Simulation summary

Calculations on Mg$_2$CdHgTe$_4$ [I$\bar{4}$] (ε$_{biax}$ = +1.5% in the (001) plane) with HSE yield a strain along the (001) plane normal of -1.968 %.

With GGA-PBEsol, we obtain for Nb$_3$Ru$_5$Ir$_4$ [Pmmm] a lowest Γ-point phonon frequency excluding acoustic modes (imaginary reported as negative) of 97.71 cm-1.

With GGA-PBEsol, we obtain for In2Ga2Te3S [Cmmm] a mean atomic volume of 27.1 Å3/atom.

With GGA-PBEsol, we obtain for Fe$_3$Ni [P2/m] (ε_[100] = -1%, uniaxial) a mean atomic volume of 10.9 Å3/atom.

Calculations on La2IrO5 [I4/m] (-0.8% biaxial strain in the (100) plane) with optB88-vdW yield a density of states within about 0.4 eV of the Fermi energy of 0.594 states/eV per atom.

With EAM (force field), we obtain for Mg$_3$WPt$_{12}$ [P4/mmm] a mean atomic volume of 15.7 Å3/atom.

Calculations on GdY3Ga4O12 [Pm] with SevenNet-0 (machine-learned potential) yield a lowest Γ-point phonon frequency excluding acoustic modes (imaginary reported as negative) of 81.75 cm-1.

Calculations on CeAs$_5$ [P2$_1$/m] with GGA-PBEsol yield a formation energy per atom of -0.41 eV per atom.

Calculations on bcc vanadium metal (ε$_{biax}$ = +1% in the (111) plane) with MACE-MPA-0 (machine-learned potential) yield a strain energy of 0.241 meV per atom and a mean in-plane stress σ$_∥$ (positive = tensile) of 0.263 GPa.

Calculations on Pd$_6$AuAg [P4/mmm] with PET-MAD-S 1.6 (machine-learned potential) (remark: without LO-TO splitting) yield an ω$_{max}$(Γ) of 203 cm-1.

With HSE, we obtain for Pt$_2$VTeSe$_5$ [Cm] a density of states within about 0.2 eV of the Fermi energy of 0.145 states/eV per atom, a spin polarisation near the Fermi level of -10.16 % and a maximum spin magnetic moment on a single atom of 1.322 μ_B.

With HSE03, we obtain for TiPdSi [Pnma] a mean atomic volume of 14.6 Å3/atom.

With rev-vdW-DF2, we obtain for La$_2$Te$_2$S [R$\bar{3}$m] (ε$_{biax}$ = +3% in the (0001) plane) a mean atomic volume of 35.8 Å3/atom.

With GGA-PBEsol, we obtain for Zr$_2$Ta$_2$C$_3$ [C2/m] (at a pressure of 1.5 GPa) a density of states within about 0.2 eV of the Fermi energy of 0.287 states/eV per atom.

With r2SCAN+D3(BJ), we obtain for diniobium pentoxide [P$\bar{1}$] (remark: doubtful) an average electron effective mass of 1.56 m_e. Experimentally, Nb2O5 (phase not stated) has an electron mass of 3 m_e (density-of-states).

With GGA-PBEsol, we obtain for CeCuCd [P$\bar{6}$2m] a mean atomic volume of 20.6 Å3/atom.

With GGA-PBEsol, we obtain for Fe$_5$CoNi$_6$ [Immm] a magnetic moment of 1.53 Bohr magnetons per atom.

Calculations on Ca2CdO3 [P-3m1] with r²SCAN yield a bulk elastic modulus of 126 GPa.

Calculations on sodium sulfhydrate [P2$_1$/m] (in the NaHSe lattice) with HSE yield a calculated band-gap energy of 3.95 eV.

With r2SCAN+rVV10, we obtain for C9H6FeO8 [P-1] a mean atomic volume of 11.2 Å3/atom. Experiment gives it a volume of 11.81 Å³/atom (100 K, diffraction).

With HSE, we obtain for Pt$_4$Au$_2$Ag$_3$ [C2/m] (remark: doubtful) a density of states within about 0.2 eV of the Fermi energy of 0.324 states/eV per atom.

With PET-OMat-S (machine-learned potential), we obtain for Ag$_4$CuIn$_3$ [P3m1] (remark: without LO-TO splitting) an ω$_{max}$(Γ) of 186 cm-1.

With WC, we obtain for MoCoPt$_2$ [P4/mmm] a density of states within about 0.2 eV of the Fermi energy of 1.392 states/eV per atom, an average Fermi velocity of 2.622 10⁵ m/s, a spin polarisation near the Fermi level of 11.53 % and a maximum spin magnetic moment on a single atom of 0.625 μ_B.

Calculations on Ca$_2$Pt$_2$Hg [Immm] with r²SCAN yield a density of states within about 0.2 eV of the Fermi energy of 0.405 states/eV per atom, a Hill-averaged shear modulus G$_H$ of 28.93 GPa, a VRH-averaged elastic modulus E of 77.76 GPa, a VRH Poisson's ratio of 0.344, a longitudinal sound velocity v$_l$ (polycrystalline) of 3.486 km s⁻¹ and a polycrystalline transverse sound velocity of 1.700 km s⁻¹.